Computed values

* perovskite NaOsO3: PBE computed Eg^dir 0.23 eV [experimental value: band gap = 0.1 eV (extrapolated to 0 K, by optical conductivity)]